Calculated properties

Task: estimate the TM result for W2Mo2S7Te (P3m1, no. 156) (-0.8% strain applied along the [11-20] axis).
Answer: calculated band gap 0.60 eV

Q: What does GW (G₀W₀@HSE06) give for N (R-3c, no. 167)?
A: The calculated band gap is 14.05 eV.
Measurements on N2 (Pa-3) find an optical gap of 8.5 eV (film, 6 K, VUV absorption).

Q: What does r²SCAN give for FeB (Pnma, no. 62) (up-up-down-down magnetic structure)?
A: The calculated band gap is 0.00 eV.
Experiment gives FeB (Pnma) a band gap of 0 eV (a metal, no gap).

Q: What does GGA-PBEsol give for CoO (F-43m, no. 216) (tetrahedral spin order)?
A: The calculated band gap is 0.00 eV.